First-principles data

Ba$_8$As$_4$OH$_2$ (I4/mmm, #139); GGA-PBEsol (remark: without LO-TO splitting); top zone-centre optical mode 921 cm^-1
PbSe (lead(II) selenide), 2D sheet; PW91 (remark: without LO-TO splitting); top zone-centre optical mode 169 cm^-1
InAlSb$_2$ (P$\bar{4}$m2, #115), +1% uniaxial strain parallel to [100]; PBE+D3(BJ) (remark: without LO-TO splitting); top zone-centre optical mode 310 cm^-1
Pb$_2$ZrNbO$_6$ (P4/mmm, #123); MACE-MPA-0 (machine-learned potential) (remark: without LO-TO splitting); top zone-centre optical mode 615 cm^-1
SbSe3 (P4/mmm); GGA-PBEsol (remark: without LO-TO splitting); top zone-centre optical mode 119 cm^-1
NiV2 (Fm-3m); GGA-PBE (remark: without LO-TO splitting); top zone-centre optical mode 225 cm^-1
Pt$_3$PdGe$_2$Si$_2$ (Pm, #6); PET-OMAD-S (machine-learned potential) (remark: without LO-TO splitting); top zone-centre optical mode 375 cm^-1
cinnabar (HgS) (P3221), -2% biaxial strain in the (0001) plane; revPBE+D3(BJ) (remark: without LO-TO splitting); top zone-centre optical mode 310 cm^-1; vs measured: unstrained HgS (P3121): highest zone-centre phonon = 342 cm⁻¹ (Raman and infrared spectroscopy)